Crystal, Symmetry, Case, Method, Remark, Result, lab value
YPt6B2, P-31m, "Cl substituting for B, 1 in 6", DFT-HSE06, -, ΔE_sub 1.6 eV, -
(110)-oriented tetragonal Hf₄ZrRh surface, P4/mmm, 6.8 Å thin film, DFT-PBEsol, -, electronic density of states near the Fermi level (within about 0.2 eV) 1.208 states/eV per atom, -
cubic copper(I) oxide (Cu₂O), Pn3̄m, "Ru_Cu, 1 in every 16 substituted", DFT-r2SCAN, -, a-axis length 4.272 Å; average distance from the dopant site to its 2 nearest neighbors 1.993 Å; volume change per atom 0.975 %, -
monoclinic TaPtS₂Se₂, Cm, "atomically thin sheet, 1 monolayer", rVV10, -, electronic density of states near the Fermi level (within about 0.2 eV) 0.694 states/eV per atom, -
HfZr2S6, R-3, "sheet, 1 layer", N12-SX, -, calculated smallest valence-to-conduction band gap at the same k-point 2.653 eV, -
tetragonal TiTaGe, I4/mmm, -, DFT-HSE06, doubtful: it includes the strain energy of another functional's geometry, formation energy -0.5 eV/atom, -
monoclinic Si₆C₅Ge, Pm, "P_C (site 5 of 5), 20% P doping", DFT-r2SCAN, -, a-axis length 5.864 Å; unit cell dimension b 3.290 Å; c lattice constant 8.041 Å; average distance from the dopant site to its 4 nearest neighbors 2.228 Å; volume change per atom 10.13 %, -
tetragonal SrAgIn₂Sn, I4mm, -, DFT-PBEsol, -, bulk elastic modulus 51 GPa, -
Y5Zr3N8, R-3m, "neutral N vacancy (next to 4 Y and 2 Zr), 32-atom cell, from the pure elements", mBEEF, doubtful: it includes the strain energy of another functional's geometry, formation energy E_f 4.2 eV, -
(110)-oriented orthorhombic BaSrMgAs₂ surface, Cmc2₁, 13.1 Å thin film, HISS+SOC, doubtful: it includes the strain energy of another functional's geometry, E_surf 0.9 J m⁻², -
(101̄0)-oriented hexagonal ZrOsAs surface, P6̄2m, 11.3 Å thin film, DFT-HSE06, -, electronic density of states near the Fermi level (within about 0.2 eV) 0.352 states/eV per atom, -
orthorhombic lead(IV) oxide (PbO₂), Pnma, "Ru_Pb, 1 in every 8 substituted", DFT-PBEsol, -, ΔE_sub -0.6 eV, -
tetragonal ZrPdIn₂, P4/mmm, "neutral In_Pd, 32-atom cell, chemical potentials of the pure elements", SCAN+rVV10, doubtful: it includes the strain energy of another functional's geometry, formation energy E_f 1.9 eV, -
monoclinic FeTa₂S₆, C2/m, -, PBEsol+DMFT, -, largest screened d-shell local moment in the paramagnetic phase 2.108 μB; largest instantaneous d-shell magnetic moment 2.393 μB, -
monoclinic Sr₂HfBiO₆, C2/m, -, SevenNet-0 (machine-learned potential), -, volume per atom 15 Å³ per atom, -
(001)-oriented monoclinic Sc₄FeTe surface, C2/c, 10.1 Å thin film, DFT-PBEsol, -, work function φ 3.2 eV, -
CuPt7Au, Imm2, -, PET-OMAD-S (machine-learned potential), -, transverse wave speed cT in a polycrystalline solid 1.665 km s⁻¹; ΘD (elastic) 228.1 K, -
tetragonal potassium manganese trifluoride (KMnF₃), I4/mcm, "Cr_Mn, 1 in every 8 substituted", DFT-HSE06, -, calculated HOMO-LUMO gap 3.408 eV; total spin magnetic moment of the cell 1 μB; maximum local spin moment 4.426 μB, -
beta-indium monoselenide, P6₃/mmc, "atomically thin sheet, 2L", r2SCAN+D3(BJ), -, calculated bandgap 1.5 eV, "bulk InSe (P63/mmc): band gap 1.27 eV (300 K, optical absorption)"
(110)-oriented orthorhombic Sc₅Si₂Te₂ surface, Cmce, 12.9 Å thin film, DFT-PBEsol, -, work function φ 3.9 eV, -
hexagonal Y₆AlSb₂, P6̄2m, -, DFT-r2SCAN, -, electronic density of states near the Fermi level (within about 0.4 eV) 1.203 states/eV per atom, -
cubic Rb₂CrF₆, Fm3̄m, "neutral Va_F, 36-atom supercell", DFT-r2SCAN, -, electronic density of states near the Fermi level (within about 0.4 eV) 0.197 states/eV per atom; spin polarisation near the Fermi level 100 %; total spin magnetic moment of the cell 9 μB; maximum local spin moment 2.164 μB, -
(100)-oriented monoclinic Ca₂Pt₂In surface, C2/c, 19.3 Å thin film, r2SCAN+SOC, -, electronic density of states near the Fermi level (within about 0.2 eV) 0.419 states/eV per atom, -
monoclinic Ru₄Co₅Ir₃, C2, -, DFT-HSE06, doubtful: it includes the strain energy of another functional's geometry, formation energy 0.5 eV/atom, -
NbMoS2Se2, C2/m, -, HISS, -, calculated bandgap 0.0 eV, -
(110)-oriented cubic Ti₂CrIr surface, Fm3̄m, 8.6 Å thin film, mBEEF, -, magnetic moment 0.5 Bohr magnetons per atom, -
orthorhombic chromium diarsenide (CrAs₂), Pnn2, "neutral Oᵢ, 36-atom supercell", DFT-PBEsol, doubtful, total spin magnetic moment of the cell 0.102 μB; maximum local spin moment 2.113 μB, -
FePtNi2, I4/mmm, -, BEEF-vdW, -, magnetic moment 1.1 Bohr magnetons per atom, -
orthorhombic Ir₃Ru, Fmmm, -, DFT-PBEsol, -, calculated bandgap 0.0 eV, -
(110)-oriented orthorhombic SrScCuSeTe₂ surface, Cmcm, 4.0 Å thin film, DFT-r2SCAN, -, ionization potential (IP) 4.9 eV, -
Ga₄BP₄Sb, -, "(112̄0)-cut slab, slab thickness of about 8 Å, surface indexed in the ordered cell", DFT-HSE06, doubtful: this k-mesh is coarse for a metal, ionization potential (IP) 5.1 eV, -
TiIrCo4, F-43m, -, TM, doubtful, electronic density of states near the Fermi level (within about 0.4 eV) 1.166 states/eV per atom; spin polarisation near the Fermi level -55.44 %; maximum local spin moment 1.608 μB, -